{"compound": "PbGe2S3", "space_group": "P21/m", "system": "cell parameters taken from PbGe2Se3", "method": "Hartree-Fock", "calculated lowest direct bandgap [eV]": 5.357}
{"compound": "MoO3", "space_group": "Cmcm", "system": "+0.8% (100) biaxial strain", "method": "r²SCAN+rVV10", "calculated lowest direct bandgap [eV]": 1.212, "observed": "MoO3 (orthorhombic alpha-MoO3, Pnma): smallest direct gap = 3.2 eV (nanostructure, diffuse reflectance spectroscopy)"}